Computed values

crystal	space group	method	average volume per atom [Å3/atom]	observed
YCl3	#176	PET-OMat-S+D3(BJ) (machine-learned potential)	23	YCl3 (C2/m): volume 31.05 Å³/atom (diffraction)
GaSb	I-4m2	MACE-MPA-0 (machine-learned potential)	30	-
γ-MoC	P-6m2	PET-MAD-S 1.6 (machine-learned potential)	10	-
TiVO4	Cmcm	PBE	12	-
sederholmite (NiSe)	-	LDA	14	volume 15.55 Å³/atom (diffraction)
Sn3PbSe4	#221	PBE	28	-
ordered Ge0.5Sn0.25Si0.25O2	#47	PBE+D3	10	-
tetragonal BaTiO3	-	PET-OMat-S+D3(BJ) (machine-learned potential)	13	volume 12.85 Å³/atom (diffraction)
Si5C3Ge2	#8	MACE-MPA-0 (machine-learned potential)	14	-
CSi3	#156	Tersoff (force field)	14	-
ordered Ga0.5Al0.5As0.75Sb0.25	#160	PET-OMat-S (machine-learned potential)	25	-
Fe5Co2Ni3	#10	PBEsol	11	-
Si5C2Ge3	Cm	MACE-MPA-0 (machine-learned potential)	16	-
Sc4AlInN6	#12	MACE-MPA-0 (machine-learned potential)	11	-
NaLiSn4As4	P2/m	PET-MAD-S 1.6 (machine-learned potential)	25	-
Cu	-	PBE	12	volume 11.50 Å³/atom (diffraction)
In6Se3TeS2	#8	r²SCAN+rVV10	30	-
CrTi3ZrN5	#107	PBEsol	10	-
NbWMo	#42	PBE	17	-
Ga5AlSb3P3	#8	PBE	25	-
TaTiO4	#65	SevenNet-l3i5 (machine-learned potential)	11	-
YAl3N4	#65	PET-OMat-S (machine-learned potential)	10	-
fcc Ca	#225	MEAM (force field)	43	volume 43.93 Å³/atom (298 K, diffraction)
ordered Zr0.5Ti0.5N	#123	PET-MAD-S 1.6 (machine-learned potential)	11	-
Ca2SnO4	#55	PBE	13	volume 13.02 Å³/atom (diffraction)
ZnTe	F-43m	bond-order (force field)	27	volume 28.22 Å³/atom (diffraction)
Mo3WS12	P4	r²SCAN+D3(BJ)	24	-
Bi3SbSeTe5	#8	PBEsol	32	-
InSb	-	revTPSS	35	volume 34.12 Å³/atom (diffraction)
LaRh3B2	#191	SevenNet-0 (machine-learned potential)	14	volume 13.63 Å³/atom (diffraction)
Cs2PbCdBr6	#123	r2SCAN	38	-
GeC2N4	#224	PBE	23	-